Calculated properties

formula	space group	system	theory	volume per atom [Å³ per atom]	experiment
Hg₅SSe₃Te	Imm2, #44	-	Stillinger-Weber (force field)	28.5	-
SnAgNi₂	Fm-3m, #225	(111) in-plane biaxial strain of +0.8%	PBE	15.0	-
hexagonal Mg2Ni	P6222	at 10 GPa	PBE	15.2	Mg2Ni (P6222) at ambient pressure: volume = 17.17 Å³/atom (diffraction)
lithium nitride	P6/mmm, #191	(0001) in-plane biaxial strain of +2%	MACE-MPA-0 (machine-learned potential)	11.4	unstrained Li3N (P6/mmm): volume = 11.36 Å³/atom (diffraction)
tetragonal potassium bifluoride	-	uniaxial strain ∥ [110]: -1.5%	MACE-MPA-0+D3(BJ) (machine-learned potential)	13.7	unstrained KHF2 (I4/mcm): volume = 13.68 Å³/atom (diffraction)
GeSi2N4	P21/m	-0.5% biaxial strain in the (010) plane	PET-OMat-S (machine-learned potential)	11.2	-
Al₂FeCrGe₂	P-4m2, #115	(100) in-plane biaxial strain of +2%	PBEsol	14.9	-
cadmium selenide	P6₃/mmc, #194	-	r2SCAN	23.3	CdSe (P63mc): volume = 28.05 Å³/atom (diffraction)
AlCu₂ScO₄	P-3m1, #164	-	WC	11.3	-
CoAl2O4	Fd-3m	+1.2% biaxial strain in the (001) plane	PBEsol	9.5	-
MoReS₂Se₂	P3m1, #156	-	PBE+D3(BJ)	18.2	-
Zr₃As	P6₃/mmc, #194	-	r2SCAN	20.1	-
Ge₂Si₅	Imma, #74	-	GFN1-xTB (tight binding)	22.5	-
Lu	P63/mmc	-0.75% uniaxial strain along [0001]	PBE	28.9	unstrained Lu (P63/mmc): volume = 29.69 Å³/atom (diffraction)
TaLi₂SbO₆	R3, #146	at 9 GPa	MACE-MPA-0 (machine-learned potential)	10.2	-
Hg₂SrTl	Fm-3m, #225	-	PET-OMAD-S (machine-learned potential)	26.6	-
La8Te	P-62m	+3% biaxial strain in the (11-20) plane	PBEsol	34.9	-
In₆Ag₄Rb	P-6m2, #187	at 8 GPa	r2SCAN	21.6	-
AlGa₂InO₆	R3, #146	(0001) in-plane biaxial strain of -0.75%	PBE	10.3	-
NaAgIn2S4	C2/m	at 2 GPa	PBEsol	19.5	-
TaZr	P4/mmm, #123	-	PET-OMat-S (machine-learned potential)	20.6	-
PbSnSi₂Ge₄	Fmm2, #42	(001) in-plane biaxial strain of -3%	PBEsol	24.5	-
CuNiHf₂	Amm2, #38	(010) in-plane biaxial strain of +1.6%	PET-OMat-S (machine-learned potential)	16.8	-
VTaO₅	Pm, #6	at 3 GPa	PET-OMat-S (machine-learned potential)	12.6	VTaO5 (Pnma) at ambient pressure: volume = 16.19 Å³/atom (diffraction)
Zn₃STe₂	P3m1, #156	-	PBEsol	25.0	-
Mo₃B	Cmcm, #63	-	MACE-MPA-0 (machine-learned potential)	13.1	-
PbZrO3	P4mm	-	PBE	15.1	PbZrO3 (Pbam): volume = 14.27 Å³/atom (100 K, diffraction)
SnPbO₂	P4/nmm, #129	(001) in-plane biaxial strain of -0.8%	PET-OMAD-S+D3(BJ) (machine-learned potential)	17.2	-
8H-silicon carbide	-	(0001) in-plane biaxial strain of +1.6%	PBE	10.9	unstrained SiC (8-layer polytype, P63mc): volume = 10.34 Å³/atom (diffraction)
Zr₂PbBaO₆	Pmm2, #25	-	PET-OMat-S (machine-learned potential)	15.1	-
TiZr₂HfO₈	Cm, #8	-	PET-OMat-S+D3(BJ) (machine-learned potential)	13.6	-
TaSTe	R3m	-	r²SCAN+D3(BJ)	23.0	-